We ran PBEsol on NbVRu (Cm) and found that its volume is 14.6 Å³/atom. When dicobalt silicide (Fm-3m, cubic) is calculated with PET-OMat-S (machine-learned potential), the volume is 12.2 Å³/atom. When Co2Si (Pnma) is measured, the volume is 10.89 Å³/atom (diffraction). When RuAgCu2 (Pmm2, orthorhombic) is calculated with mBEEF, the formation energy is 0.38 eV/atom. We ran rev-vdW-DF2 on BaPt3Ag2 (P6/mmm, hexagonal) (remark: doubtful: it includes the strain energy of another functional's geometry) and found that its formation energy is -0.41 eV/atom. When RhIn2 (Fm-3m, cubic) is calculated with PBEsol, the lowest optical phonon at the zone centre (negative if imaginary) is 144.2 cm⁻¹. We ran PET-MAD-S 1.6 (machine-learned potential) on B4P3Sb (Amm2, orthorhombic) (+0.75% [001] uniaxial strain) and found that its volume is 13.2 Å³/atom. When AlTlSb2 (I-42d) is calculated with PBEsol, the bulk modulus is 44 GPa. We ran HSE12s+SOC on Pd2NiSn4 (R-3m) and found that its theoretical band gap is 0.00 eV.